- NiAs-type IrSn (No. 194): r²SCAN volume 19 A^3/atom; vs experiment: volume 19.05 Å³/atom (diffraction)
- Fe<sub>2</sub>IrH<sub>6</sub> (No. 166): r²SCAN volume 9 A^3/atom
- Be2GeSiN4 (I-4): HSE volume 9 A^3/atom
- Na<sub>12</sub>Mg<sub>8</sub>GeTe<sub>12</sub> (No. 204): r²SCAN volume 30 A^3/atom
- Ca<sub>4</sub>LaBi<sub>3</sub>O (No. 123): r²SCAN volume 29 A^3/atom
- Tl<sub>4</sub>RaSe<sub>7</sub> (No. 7), nonmagnetic calculation: r2SCAN+rVV10 volume 31 A^3/atom
- CrF<sub>2</sub> (No. 62): r2SCAN+U volume 14 A^3/atom; vs experiment: CrF2 (P21/c): volume 12.96 Å³/atom (diffraction)
- thorianite (ThO<sub>2</sub>): r2SCAN+U volume 15 A^3/atom; vs experiment: volume 14.63 Å³/atom (diffraction)
- LaMgVO<sub>5</sub> (No. 14): r2SCAN+U volume 14 A^3/atom
- NaCaTiTaO<sub>6</sub> (No. 7): r²SCAN volume 11 A^3/atom
- LiV<sub>2</sub>O<sub>2</sub>F (No. 164): r2SCAN+U volume 10 A^3/atom
- V4P7 (P-4m2): r²SCAN volume 14 A^3/atom
- Sb4Te3 (R-3m): rev-vdW-DF2 volume 32 A^3/atom
- ZnSb2 (P21/c): r2SCANh volume 31 A^3/atom
- Sr<sub>4</sub>Bi<sub>3</sub>PaO<sub>12</sub> (No. 2): r²SCAN volume 16 A^3/atom
- Fe<sub>2</sub>Co (No. 123): r²SCAN volume 11 A^3/atom
- ordered Ga<sub>1.25</sub>Al<sub>0.75</sub>Se<sub>3</sub> (No. 160): r2SCAN+rVV10 volume 23 A^3/atom
- MoRhSi (No. 62): r²SCAN volume 14 A^3/atom
- WSi<sub>2</sub>N<sub>4</sub> (No. 194): r²SCAN volume 10 A^3/atom
- Mg<sub>3</sub>B<sub>7</sub> (No. 175): r²SCAN volume 10 A^3/atom
- Mg<sub>2</sub>Ni<sub>3</sub>O<sub>8</sub> (No. 186): r2SCAN+U volume 10 A^3/atom
- Er<sub>3</sub>Ru<sub>4</sub>Al<sub>12</sub> (No. 194): r²SCAN volume 16 A^3/atom
- NaZnSnSb (No. 19): r²SCAN volume 27 A^3/atom
- ScTe (P4/nmm): r2SCAN+rVV10 volume 25 A^3/atom; vs experiment: ScTe (P63/mmc): volume 24.71 Å³/atom (293 K, diffraction)
- Ba<sub>10</sub>HgPtV<sub>6</sub>O<sub>24</sub> (No. 156): r2SCAN+U volume 17 A^3/atom
- Pb<sub>2</sub>In<sub>2</sub>S<sub>5</sub> (No. 63): r²SCAN volume 24 A^3/atom
- Co5CdIn10 (P2/m): r²SCAN volume 20 A^3/atom
- YZr<sub>5</sub>N<sub>4</sub> (No. 12): r²SCAN volume 15 A^3/atom
- rock-salt GaN (Fm-3m): r²SCAN volume 9 A^3/atom; vs experiment: GaN (P63mc): volume 11.52 Å³/atom (diffraction)
- Al2SiO5 (I41/amd): r²SCAN volume 10 A^3/atom; vs experiment: Al2SiO5 (P-1): volume 9.19 Å³/atom (diffraction)
- SrAl2O4 (P21): r²SCAN volume 14 A^3/atom; vs experiment: volume 13.71 Å³/atom (diffraction)
- ordered Ta<sub>2.5</sub>Nb<sub>0.5</sub>Sn (No. 115): r²SCAN volume 19 A^3/atom